Calculated properties

Compound & Space group & Case & Functional & Remark & Magnetization M [μ_B/atom] & experiment \\
\hline
Ti$_4$FeIr$_2$Cu & #166 & - & GGA-PBEsol & - & 0.06 & - \\
zinc manganite & #141 & +2.4% strain along the [001] axis, no transverse cell relaxation & GGA-PBEsol & not the ground state & 1.14 & - \\
RbMnSb & #129 & - & HSE & - & 0.00 & - \\
calcium chromite spinel & - & AFM, alternating (001) planes & GGA-PBEsol & - & 0.00 & - \\
Nb$_3$Co$_2$Ga & #227 & - & GGA-PBE & - & 0.00 & - \\
AlVN$_2$H & #187 & (0001)-plane biaxial strain: +1% & GGA-PBEsol & - & 0.14 & - \\
Ba2CrReO6 & Fm-3m & - & LDA (VWN) & doubtful & 0.10 & - \\
NiSi & Pm-3m & on the lattice of NiGa & GGA-PBE & - & 0.00 & - \\
Pb$_3$CoNb$_2$O$_9$ & #8 & - & r²SCAN & - & 0.20 & - \\
W$_3$VS$_5$Se$_3$ & #156 & (0001)-plane biaxial strain: +1% & rev-vdW-DF2 & - & 0.06 & - \\
Co$_6$Ag & #164 & - & GGA-PBEsol & - & 1.36 & - \\
BaSrFeBiSe$_6$ & #216 & - & GGA-PBE & - & 0.34 & - \\
MnTiCl6 & - & sheet, +2.4% biaxial strain in its plane & GGA-PBE & - & 0.62 & - \\
FeCo$_2$Pd & #123 & - & GGA-PBEsol & - & 1.62 & - \\
LiCoZr$_2$F$_{11}$ & #12 & - & PBE+U & - & 0.20 & - \\
rutile NiF2 & P42/mnm & - & HSE & not the ground state & 0.67 & - \\
cubic perovskite SrCoO3 & Pm-3m & -0.8% biaxial strain in the (001) plane & SCAN & - & 0.54 & unstrained SrCoO3 (cubic perovskite, Pm-3m): saturation moment per atom 0.5 μB \\
ZrTaCoSi2 & I-4m2 & -3% biaxial strain in the (001) plane & GGA-PBEsol & - & 0.32 & - \\
WMo$_2$VSe$_8$ & #187 & (0001)-plane biaxial strain: +1% & GGA-PBE & - & 0.08 & - \\
MoNiSi & #216 & - & r²SCAN & - & 0.63 & - \\
CoPt & #194 & FM state & GGA-PBEsol & - & 1.12 & CoPt (L1_0, P4/mmm): saturation moment per atom 0.95 μB (sample only partially ordered, neutron diffraction) \\
gadolinium(III) oxide & #115 & - & r²SCAN & - & 2.80 & - \\
sodium ferrite & #12 & +2% biaxial (001) strain at constant perpendicular cell length & GGA-PBEsol & - & 0.00 & unstrained NaFeO2 (R-3m): saturation moment per atom 1.25 μB (in a saturating field, pulsed-field magnetization to 25 T) \\
In$_2$CrF$_4$ & #139 & - & LDA+U & - & 0.53 & - \\
Mn5CoSb9 & P4/n & - & GGA-PBE & - & 1.03 & - \\
Fe$_3$CoPd$_4$Ni$_4$ & #25 & (001)-plane biaxial strain: +1.6% & GGA-PBE & - & 1.20 & - \\
Sn$_3$CuO$_4$ & #99 & - & LDA & - & 0.00 & - \\
Pd$_2$NiCd & #25 & AFM, alternating (010) planes & GGA-PBE & - & 0.00 & - \\
lithium hexafluoromanganate(IV) & #65 & - & PBE+U & - & 0.33 & - \\
RuAg$_3$ & #65 & - & r²SCAN & - & 0.36 & - \\
ferric oxychloride & - & freestanding sheet & BLYP & not the ground state & 1.61 & - \\
PtFeCo & #107 & - & r²SCAN & - & 1.77 & - \\